DFT results

## TiW3 in Immm, orthorhombic
r2SCAN results
mass per unit volume: 15.71 g cm⁻³
energy relative to competing phases: 23 meV per atom
E_coh: 7.20 eV/atom
density of states at the Fermi level: 0.74 per eV per atom

## Y3Pd7Au2 in Cmmm, orthorhombic
r²SCAN+rVV10 results
G-modulus: 66 GPa
elastic modulus: 172 GPa

## Na4MgN in P4/nmm, tetragonal
r2SCAN results
mass per unit volume: 1.47 g cm⁻³
energy relative to competing phases: 111 meV per atom
E_coh: 1.96 eV/atom
density of states at the Fermi level: 0.22 per eV per atom

## CsCuPTe2Se in P21/c, monoclinic
r2SCAN results
formation energy per atom: -0.5 eV/atom

## Ca2BeSi3 in P6/mmm, hexagonal, spin-orbit: if heavy
anisotropic Eliashberg theory in r²SCAN results
superconducting transition temperature from anisotropic Eliashberg theory in r2SCAN, including any correction for spin-orbit coupling: 2.1 K

## LaNi5Ge2 in Immm, orthorhombic
phonons alone in r²SCAN, at 300 K results
electronic mean free path ℓ at T = 300 K from r²SCAN, with any spin–orbit coupling correction included: 5.1 nm
electron-phonon resistivity ρe-ph at T = 300 K: 41.47 μΩ·cm

## NaTaSiO5 in C2/c, monoclinic
HSE06+D3 results
cell volume per atom: 12 Å³ per atom

## sternbergite (AgFe2S3)
time-dependent r²SCAN results
position of the main maximum of −Im(1/ε) in TD-DFT: 19.9 eV

## RbInAs4 in C2, monoclinic
r²SCAN+rVV10 results
formation energy per atom: -0.3 eV/atom

## Zn7Al2O14H14Br6F4 in P-1
r²SCAN+rVV10 results
compression modulus: 38 GPa

## PtRh3O7 in P-1, triclinic
r2SCAN results
magnetic moment: 0.0 μ_B/atom

## Sr2LaCu3O6 in Cmcm, orthorhombic
r2SCAN results
remark: the magnetic order is undecided
maximum magnetic moment on an individual atom: 0.47 Bohr magnetons
Js: 0.13 T
abs(P(EF)): 99 %
energy by which FM order is favored over the best competing order: 0.0 meV per magnetic atom

## MnFe2CoAl4 in P4/mmm, tetragonal, (001) facet
r2SCAN results
E_surf: 2.1 J/m2

## InBr3 in P-3
r2SCAN results
mass per unit volume: 4.67 g cm⁻³
E_coh: 2.59 eV/atom
observed: InBr3 (C2/m): density 4.75 g/cm³, cohesive energy 2.59 eV per atom (heats of formation)

## Ba2Ni2Ir in R-3m, rhombohedral
r²SCAN+rVV10 results
ωp,mid/ωp,max (principal values): 1
solar absorptance of a flat surface: 50 %
visible light transmission (VLT) at 10 nm film thickness: 37 %
Q_LSP (−ε′/ε″) at 633 nm: 0.00
spectral reflectance at 633 nm: 46 %
633 nm reflectivity contrast between light polarizations: 25 points

## BiZn2BF4 in I-4
HSE06 results
magnetic moment: 0.0 μ_B/atom

## Ba(O2)3 in C2/c, monoclinic
r2SCAN results
formation energy per atom: -0.8 eV/atom

## ScAlCO in R-3m
r²SCAN+rVV10 results
cell volume per atom: 12 Å³ per atom
observed: volume 11.55 Å³/atom (293 K, diffraction)

## HgBi2 in P-3m1, trigonal
r²SCAN+rVV10 results
calculated energy band gap: 0.0 eV

## YAc2RhO7 in Cmcm, orthorhombic
r2SCAN results
mass per unit volume: 7.90 g cm⁻³
E_coh: 6.05 eV/atom
density of states at the Fermi level: 0.154 per eV per atom

## Ba3Al3Ge2Si in P-62m, hexagonal
r²SCAN+rVV10 results
compression modulus: 51 GPa

## orthorhombic BiB3O6, non-spin-polarized
r2SCAN results
cell volume per atom: 9 Å³ per atom
observed: BiB3O6 (C2): volume 11.13 Å³/atom (diffraction)

## Cu11CoIn4S16 in P-4m2, tetragonal
r²SCAN+rVV10 results
ωp,mid/ωp,max (principal values): 1
solar absorptance of a flat surface: 64 %
visible light transmission (VLT) at 200 nm film thickness: 4 %
Q_LSP (−ε′/ε″) at 555 nm: 0.00
spectral reflectance at 555 nm: 13 %
555 nm reflectivity contrast between light polarizations: 2 points

## Ni6GeO8 in Fm-3m
HSE06 results
highest zone-centre vibrational wavenumber from HSE06, excluding the LO shift: 636 1/cm
maximum IR mode intensity calculated with HSE06: 4683 km/mol per formula unit
summed intensity of all IR-active modes per unit volume with the HSE06 hybrid functional: 57.87 km/mol per Å³
HSE06-calculated ratio of the strongest infrared line's strength to the summed strength of all lines: 56 %
ν (strongest IR line, HSE06): 415 1/cm

## ZrNb8 in R-3, rhombohedral, (0001) facet
r2SCAN results
E_surf: 2.3 J/m2

## LiInS2 in P3m1, trigonal
HSE06 results
calculated minimum vertical gap between the valence and conduction bands: 3.44 eV
observed: LiInS2 (orthorhombic wurtzite-type (beta-NaFeO2 type), Pna21): band gap 3.72 eV (single crystal, 80 K, optical absorption edge)

## type-I clathrate Ba4Pd3Si20
r2SCAN results
formation energy per atom: -0.3 eV/atom

## BeSiSe3 in Cm, monoclinic, non-spin-polarized
r²SCAN+rVV10 results
formation energy per atom: -0.6 eV/atom

## Ti3SnO8 in C2/m, (100) surface
r2SCAN results
E_surf: 0.4 J/m2

## Bi2O4F in C2/c, monoclinic
r²SCAN+rVV10 results
transparency bandwidth above the lowest plasmon energy: 0.51 eV
spectral width of the hyperbolic region: 0.00 eV
chroma C*: 7
CIE L*: 47
a*: -6
CIE b*: -3

## NiGa12O19 in R-3
HSE06 results
calculated energy band gap: 3.5 eV

## NiP in Fm-3m, (310) surface, no spin
r2SCAN results
remark: perhaps lowered by a distortion
E_surf: 0.7 J/m2